DFT results

crystal & space group & case & method & remark & result & expt. \\
\hline
Ti$_{2}$Ta$_{2}$CN & No. 35 & 2/2 SL & PBE & - & ΔE$_{f}$ -0.87 eV/atom & - \\
SnS$_{2}$ & - & two-dimensional (2D) nanosheet, double layer, interlayer rotation 180°, S at the Sn top site & r2SCAN+D3(BJ) & - & ionization potential (IP) 7.04 eV & - \\
C15 HfZn$_{2}$ & - & - & PBE & doubtful: it includes the strain energy of another functional's geometry & ΔE$_{f}$ -0.19 eV/atom & - \\
SbAsFeGaO$_{6}$ & No. 146 & 1/1 SL & PBE+rVV10L+U & not the ground state & net magnetic moment μ 0.50 Bohr magnetons per atom & - \\
InS & - & two-dimensional (2D) nanosheet, parallel bilayer, S-on-In stacking & LDA & - & calculated direct band gap 1.264 eV & - \\
anatase HfO2 & I41/amd & - & PBEsol & - & atomic volume 13.8 Å3/atom & HfO2 (P21/c): volume 11.53 Å³/atom (diffraction) \\
CoPdNi$_{2}$Ge$_{2}$Si$_{2}$ & No. 6 & 1/1 SL & PBE & doubtful: it includes the strain energy of another functional's geometry & ΔE$_{f}$ -0.39 eV/atom & - \\
TaSnC$_{2}$ & No. 156 & 4/4 SL & PBEsol & - & calculated electronic band gap 0.00 eV & - \\
Pb$_{3}$CdSe$_{4}$ & No. 12 & - & MACE-MPA-0 (machine-learned potential) & - & bulk modulus K 45 GPa & - \\
ordered In$_{0.5}$Ga$_{0.5}$Sb & No. 156 & 1/1 SL & PBEsol & - & highest phonon frequency at q = 0 for the cell used in the calculation 206.6 cm⁻¹ & - \\
GaInO$_{3}$ & No. 8 & - & SevenNet-l3i5 (machine-learned potential) & - & atomic volume 12.5 Å3/atom & GaInO3 (P63/mmc): volume 11.42 Å³/atom (diffraction) \\
MnFeNi2 & I-4m2 & - & MACE-MPA-0 (machine-learned potential) & not the ground state & ΔE$_{f}$ -0.03 eV/atom & - \\
In2Ga2Sb3As & Pm & 2 + 2 superlattice & PBE & - & mean Ga–neighbor distance (4 nearest neighbors) 2.691 Å; mean In–neighbor distance (4 nearest neighbors) 2.790 Å & - \\
ordered WS$_{1.5}$Se$_{0.5}$ & No. 156 & - & GFN1-xTB (tight binding) & - & harmonic average of the effective mass of holes over crystal directions 0.713 m_0 & - \\
ordered Mg$_{0.5}$Cd$_{0.5}$Se & No. 122 & - & PBEsol & - & a 6.001 Å; c-axis lattice parameter 12.06 Å; ρ 4.507 g cm⁻³; avg. NN distance r$_{NN}$ 2.585 Å; mean Se–neighbor distance (4 nearest neighbors) 2.603 Å & - \\
GeSe & - & sheet, two layers, turned 180°, Ge over a hollow & HSE06@PBE & doubtful & ionization potential (IP) 5.87 eV & - \\
CsCl-type MgLi & - & - & MS2 & - & DOS within ~0.4 eV of E$_{F}$ 0.399 states/eV per atom & - \\
ordered GeS$_{0.25}$Se$_{0.75}$ & No. 6 & - & rev-vdW-DF2 & - & atomic volume 22.8 Å3/atom & - \\
InGaPSb & No. 156 & - & HSE06 & - & calculated electronic band gap 0.00 eV & - \\
HfZrCN & No. 156 & 1/1 SL & PBE & - & calculated electronic band gap 0.00 eV & - \\
YTiC$_{4}$ & No. 47 & - & SevenNet-0 (machine-learned potential) & - & ΔE$_{f}$ -0.02 eV/atom & - \\
Ag$_{2}$YInTe$_{4}$ & No. 82 & 1/1 SL & PBE & doubtful & m$_{e}$* 0.54 m_0 & - \\
FePdNi$_{2}$ & No. 25 & - & LAK & doubtful: it includes the strain energy of another functional's geometry & ΔE$_{f}$ -0.04 eV/atom & - \\
bcc Ta & - & - & PBE & - & ρ 16.43 g cm⁻³; avg. NN distance r$_{NN}$ 2.875 Å; a 3.319 Å; mean Ta–neighbor distance (8 nearest neighbors) 2.875 Å & density 16.6 g/cm³ (bulk), a = 3.306 Å (cubic, powder) \\